First-principles data

Within PBE+U, monoclinic copper scandium tungsten oxide CuScW₂O₈ in P2, no. 3 is found to have a volume of 11.9 Å³/atom.
zinc-blende AlP in F-43m (+1.5% uniaxial strain along [001]) was studied in GFN1-xTB (tight binding), where its volume equals 21.6 Å³/atom.
cubic intermetallic CuNiAuZn in F4̄3m, no. 216 (on the lattice of PdNiAuZn) was studied in DFT-PBEsol, where its mean distance to the nearest neighbour equals 2.611 Å and its mean distance from the Cu site to its 8 nearest neighbours equals 2.611 Å.
cubic perovskite CaMoO3 in Pm-3m (at 3 GPa) was studied in DFT-PBEsol, where its density of states within about 0.2 eV of the Fermi level equals 0.340 states/eV per atom.
Within DFT-PBEsol, trigonal ordered Ga₀.₇₅Al₀.₂₅Sb in P3m1, no. 156 (+1.5% shear strain between [1-100] and [11-20]) is found to have an energy relative to the unstrained cell of 0.756 meV/atom and a shear stress of 0.461 GPa.
monoclinic copper aluminum tungsten oxide CuAlW₂O₈ in P2, no. 3 was studied in DFT (LDA), where its mean electron effective mass equals 1.97 m_e.
Within DFT-PBEsol, Li3V3NbO8 in C2/m is found to have a volume of 9.5 Å³/atom.
rhombohedral Sn₂C₃Si₃ in R3m, no. 160 was studied in DFT-PBEsol, where its density equals 4.474 g/cm³, its mean distance to the nearest neighbour equals 2.057 Å, its lattice constant a equals 3.603 Å, its lattice constant c equals 35.44 Å and its mean distance from the C site to its 4 nearest neighbours equals 2.095 Å.
wurtzite BeSe in P6₃mc, no. 186 was studied in DFT (LDA), where its theoretical band gap equals 3.19 eV. In the lab, BeSe (F-43m) shows a band gap of 4.2 eV.
Within PET-OMAD-S (machine-learned potential), tetragonal K₂SnCl₆ is found to have a volume of 27.5 Å³/atom. Experiment gives K2SnCl6 (P4/mnc) a volume of 27.61 Å³/atom (diffraction).
orthorhombic ordered Sn₀.₅Ge₀.₂₅Si₀.₂₅O₂ in Pmmm, no. 47 (+1.6% uniaxial strain along [100]) was studied in mBJ, where its mean electron effective mass equals 0.27 m_e.
monoclinic ordered W₀.₇₅Mo₀.₂₅SeTe in Cm, no. 8 (+1.6% biaxial strain in the (100) plane, other dimensions held) was studied in MACE-MPA-0+D3(BJ) (machine-learned potential), where its energy relative to the unstrained cell equals 6.709 meV/atom and its mean in-plane stress, positive in tension equals 2.404 GPa.
Within DFT-PBE, α-Ti in P63/mmc (+1% biaxial strain in the (0001) plane, other dimensions held) is found to have a lowest optical phonon at the zone centre (negative if imaginary) of 134.8 cm⁻¹.
Within DFT-PBE, hexagonal intermetallic Sr₄Ca₃Ni₃ in P6₃mc, no. 186 is found to have a largest spin moment on one atom of 0.000 μB.
orthorhombic intermetallic Ni₃Cu in Cmmm, no. 65 was studied in EAM (force field), where its volume equals 11.1 Å³/atom.
orthorhombic K₂MnGe₂O₆ in C222₁, no. 20 was studied in PBE+U, where its lattice constant a equals 6.564 Å, its lattice constant b equals 10.27 Å and its lattice constant c equals 11.03 Å.
Within BLYP, cubic CsPbBr3 in Pm-3m is found to have a mean electron effective mass of 0.22 m_e.
cubic barium tin titanium oxide Ba₂SnTiO₆ in Fm3̄m, no. 225 (+2% uniaxial strain along [001]) was studied in DFT-PBEsol, where its energy relative to the unstrained cell equals 3.599 meV/atom and its uniaxial stress, positive in tension equals 4.405 GPa.
Fe3CoPt3Ni5 in Pmm2 was studied in MACE-MPA-0 (machine-learned potential), where its formation energy equals -0.15 eV/atom.
Within rigid-ion Morse (force field), rhombohedral nickel oxide NiO in R3̄m, no. 166 (-1% uniaxial strain along [11-20]) is found to have a volume of 9.1 Å³/atom. In experiments on unstrained NiO (Fm-3m), the volume is 9.08 Å³/atom (diffraction).
orthorhombic lead zirconium titanium oxide Pb₃ZrTi₂O₉ in Cmmm, no. 65 (at 8 GPa) was studied in DFT-PBEsol, where its hole mass (harmonic mean over directions) equals 0.428 m_e.
Within MACE-MPA-0 (machine-learned potential), tetragonal La₂MoSbSe₂ in P4̄m2, no. 115 is found to have a volume of 26.7 Å³/atom.
trigonal ZnGeN₂ in P3m1, no. 156 (+0.75% biaxial strain in the (0001) plane) was studied in DFT-PBEsol (remark: without LO-TO splitting), where its highest zone-center phonon frequency equals 761 cm-1. In the lab, unstrained ZnGeN2 (Pna21) shows a highest zone-centre phonon of 785.9 cm⁻¹ (single crystal, polarized micro-Raman).
Within SCAN, cubic Ni in Fm3̄m, no. 225 is found to have a net magnetic moment of 0.75 μB/atom. Experiment gives it a saturation moment per atom of 0.605 μB (0 K, absolute saturation).
tetragonal Zr₂Ge₂TeO in P4mm, no. 99 was studied in DFT-PBE, where its density equals 6.892 g/cm³, its mean distance to the nearest neighbour equals 2.636 Å, its lattice constant a equals 3.537 Å, its lattice constant c equals 9.077 Å and its mean distance from the Te site to its 5 nearest neighbours equals 2.951 Å.
Within DFT-PBEsol, a two-dimensional crystal of titanium tin sulfide TiSnS₄ is found to have a density of states within about 0.2 eV of the Fermi level of 0.144 states/eV per atom.
Hg4SnGeSe8 in C2 (+3.6% uniaxial strain along [010], other dimensions held) was studied in PBE+rVV10L, where its theoretical smallest direct gap equals 0.301 eV.
Within DFT-PBE, VNiCu in Imm2 is found to have a theoretical band gap of 0.00 eV.
Within DFT-PBE, hexagonal manganese aluminum arsenide Mn₂AlAs₃ in P6̄m2, no. 187 (on the lattice of Sc2AlAs3) is found to have a net magnetic moment of 1.23 μB/atom.
Within DFT-PBE, trigonal lanthanum neodymium oxide LaNdO₃ in P3m1, no. 156 is found to have a volume of 16.0 Å³/atom.
orthorhombic palladium vanadium silicide PdVSi₂ in Pmc2₁, no. 26 was studied in PET-OMat-S (machine-learned potential), where its lowest optical phonon at the zone centre (negative if imaginary) equals 108.2 cm⁻¹.
Within PBE+D3(BJ), Zn2SSe in R3m is found to have an energy relative to the P63mc structure of -2.35 meV/atom.